Cs<sub>2</sub>SrV<sub>4</sub>O<sub>12</sub> (space group P4/mmm, no. 123) (-1.5% uniaxial strain along [001]) was studied in r2SCAN, where its mean electron effective mass equals 2.36 electron masses. alpha-NaVO<sub>3</sub> was studied in PBEsol (remark: doubtful), where its hole mass (harmonic mean over directions) equals 4.276 m_e. Within r2SCAN, cubic BaTiO<sub>3</sub> (+1% uniaxial strain along [111]) (remark: doubtful) is found to have a hole mass (harmonic mean over directions) of 1.149 m_e. Within HSE06, Cr<sub>2</sub>CN (space group P4/mmm, no. 123) is found to have a largest spin moment on one atom of 2.341 μB. Within CHGNet 0.3.0 (machine-learned potential), Rb<sub>2</sub>PtS<sub>2</sub> (space group Immm, no. 71) is found to have a volume of 28 Å³ per atom. Experimentally, Rb2PtS2 (Immm) has a volume of 26.33 Å³/atom (diffraction). BaCaNb<sub>2</sub>O<sub>6</sub> (space group Amm2, no. 38) was studied in PBE (remark: doubtful), where its density of states within about 0.2 eV of the Fermi level equals 0.249 states/eV per atom. Within PBEsol, Y<sub>3</sub>BiO<sub>4</sub>Se<sub>2</sub> (space group Amm2, no. 38) (-0.5% biaxial strain in the (010) plane) (remark: doubtful: the k-points may have missed a band edge, or a crossing of bands) is found to have a hole mass (harmonic mean over directions) of 0.762 m_e. NiCuAl2 (space group P4/mmm) (+4.5% biaxial strain in the (001) plane, other dimensions held) was studied in PBE, where its mean distance to the nearest neighbour equals 2.600 Å, its shortest distance from Al to its first shell of neighbours equals 2.579 Å and its longest distance from Al to its first shell of neighbours equals 3.108 Å. Within r2SCAN, MgHf<sub>2</sub>O<sub>5</sub> (space group Cmcm, no. 63) (-2.4% uniaxial strain along [010]) is found to have a lattice constant a of 3.976 Å, a lattice constant b of 10.01 Å, a lattice constant c of 10.42 Å, a density of 7.386 g/cm³, a mean distance to the nearest neighbour of 1.998 Å and a shortest distance from Hf to its first shell of neighbours of 1.950 Å. Within r²SCAN+D3(BJ)-ATM, hexagonal GaTe (space group P6<sub>3</sub>/mmc, no. 194) is found to have an elastic constant C33 of 26.15 GPa, an elastic constant C44 of 7.70 GPa and a Poisson's ratio (Hill average) of 0.230. w-BN (space group P6<sub>3</sub>mc, no. 186) (+1.2% uniaxial strain along [1-100]) was studied in GW (G0W0 from PBEsol), where its calculated smallest direct gap equals 10.05 eV. Measurements on BN (hexagonal (layered), P63/mmc) find a smallest direct gap of 6.42 eV (film, 300 K, photocurrent excitation spectroscopy). L12 PtAu<sub>3</sub> (-1% uniaxial strain along [111]) was studied in RPBE (remark: doubtful: the k-mesh, or the interpolation on it, may be too coarse), where its density of states within about 0.2 eV of the Fermi level equals 0.457 states/eV per atom and its mean Fermi velocity equals 6.812 10⁵ m/s.